| Compound | Space group | Case | Method | Remark | Result | observed |
|---|---|---|---|---|---|---|
| HfSnS2Se2 | P3m1 | -1.5% biaxial strain in the (0001) plane | GGA-PBEsol | - | harmonic mean of the directional hole effective masses 0.362 mₑ | - |
| YGa3N4 | No. 8 | - | GGA-PBEsol | - | electron effective mass 0.16 mₑ | - |
| NbBiPb2O6 | No. 123 | using the Ba2BiNbO6 cell parameters | GGA-PBEsol | - | density of states within about 0.2 eV of the Fermi energy 0.192 states/eV per atom | - |
| CaLaAlO4 | I4mm | - | GGA-PBE | - | electron effective mass 0.68 mₑ | - |
| AlCuC2O6 | No. 148 | ε_biax = -0.75% in the (0001) plane | WC | - | cell volume per atom 8.9 Å³/atom | - |
| HfPt2Si | No. 11 | - | GGA-PBE | - | density of states within about 0.2 eV of the Fermi energy 0.424 states/eV per atom | - |
| Mg2GeSiO6 | No. 146 | - | r²SCAN | - | softest optical mode frequency at q = 0 (negative if unstable) 248.4 cm^-1 | - |
| TiSiO4 | F-43m | - | PET-OMat-S (machine-learned potential) | - | isotropic shear modulus μ (Hill approximation) 26.35 GPa; VRH Young's modulus 73.31 GPa; C11 134.7 GPa; C12 100.5 GPa; C44 35.26 GPa | - |
| Ga3Al4P2As5 | Cm | -3% biaxial strain in the (010) plane, other dimensions held | PET-OMat-S (machine-learned potential) | - | strain energy Es 22.82 meV/atom; avg. in-plane stress (+ = tension) -5.646 GPa | - |
| In3AlGa2P6 | P31m | - | GFN1-xTB (tight binding) | - | isotropic shear modulus μ (Hill approximation) 31.65 GPa; VRH Young's modulus 82.62 GPa; C11 114.2 GPa; C12 49.99 GPa; C13 41.06 GPa; C33 145.2 GPa | - |
| BiFe2Cl | - | 2D slab | GGA-PBE | doubtful | work function φ 4.26 eV | - |
| InP | - | +0.8% uniaxial deformation along [001] | GGA-PBEsol | without LO-TO splitting | highest phonon wavenumber at q = 0 (without LO–TO splitting) 296 cm^-1 | InP (F-43m): highest zone-centre phonon = 304 cm⁻¹ (at room temperature, by Raman scattering, on a single crystal) |
| Ni2PtIrSi4 | No. 6 | +1% uniaxial deformation along [001] | MACE-MPA-0 (machine-learned potential) | - | strain energy Es 0.564 meV/atom; uniaxial stress (tension positive) 1.351 GPa | - |
| PbVCaO5 | No. 12 | - | PBE+U | - | magnetic moment 0.00 μ_B/atom | - |
| low quartz (SiO2) | - | -2% uniaxial deformation along [0001] | BKS (force field) | - | strain energy Es 1.700 meV/atom; uniaxial stress (tension positive) -2.157 GPa | - |
| WTi4C5 | R-3m | +3.6% uniaxial strain along [0001] | GFN1-xTB (tight binding) | - | cell volume per atom 9.7 Å³/atom | - |
| ordered AlAs0.5Sb0.5 | No. 31 | - | GGA-PBE | - | electron effective mass 0.37 mₑ | - |
| CrAs | No. 62 | under biaxial strain of -2.4% in the (100) plane, other dimensions fixed | GGA-PBE | - | magnetic moment 1.16 μ_B/atom | CrAs (zincblende, F-43m): saturation moment per atom = 1.5 μB (film, 300 K, epitaxial on GaAs(001), field in plane, SQUID magnetometry) |
| NiSb2 | Pnnm | - | GGA-PBE | - | distance from nickel to the furthest atom in its first coordination sphere 2.595 Å | - |
| GeTiO4 | No. 216 | using the GeSiO4 cell parameters | HSE | - | calculated smallest direct gap 6.993 eV | - |
| ScSi2TaO8 | I-4m2 | - | GGA-PBEsol | - | calculated bandgap energy 3.66 eV | - |
| Al2BiLaO6 | No. 121 | ε_biax = +1.2% in the (001) plane | MACE-MPA-0 (machine-learned potential) | - | cell volume per atom 11.3 Å³/atom | - |
| ordered Hf0.5Ti0.5Si | No. 166 | - | r²SCAN | - | density of states within about 0.2 eV of the Fermi energy 0.203 states/eV per atom; avg. Fermi velocity vF 4.389 10⁵ m/s | - |
| ordered PdGe0.5Si0.5 | No. 31 | +1.5% [001] uniaxial strain, lateral dimensions fixed | GGA-PBEsol | - | density of states within about 0.2 eV of the Fermi energy 0.265 states/eV per atom; strain energy Es 2.049 meV/atom; uniaxial stress (tension positive) 3.225 GPa | - |
| Al4MoNb | No. 22 | external pressure of 15 GPa | GGA-PBEsol | - | density of states within about 0.2 eV of the Fermi energy 0.752 states/eV per atom | - |
| B6N5P | No. 187 | external pressure of 8 GPa | r²SCAN | doubtful: the gap is so narrow that the bands may be crossed or inverted | calculated smallest direct gap 0.020 eV | - |
| CuAl2 | No. 164 | ε_biax = +2% in the (0001) plane | r²SCAN | - | density of states within about 0.2 eV of the Fermi energy 0.222 states/eV per atom; avg. in-plane stress (+ = tension) 4.022 GPa | - |
| BiLaNa2Sb | No. 129 | - | GGA-PBE | doubtful | density of states within about 0.2 eV of the Fermi energy 0.172 states/eV per atom | - |
| SnO2 | No. 180 | - | RPBE+D3 | - | electron effective mass 0.35 mₑ | SnO2 (P42/mnm): electron mass = 0.3 m_e (density-of-states) |
| ordered In0.5Ga0.5Te | No. 140 | - | HSE03 | - | calculated bandgap energy 0.00 eV | - |
| Ga6InAlSb8 | No. 216 | under biaxial strain of +3% in the (110) plane, other dimensions fixed | GGA-PBE | - | calculated bandgap energy 0.00 eV | - |
| MgNi2AgGe2 | Pmn21 | +2.25% shear strain between [100] and [010] | GGA-PBE | - | density of states within about 0.4 eV of the Fermi energy 0.406 states/eV per atom; strain energy Es 0.348 meV/atom; shearing stress 0.283 GPa | - |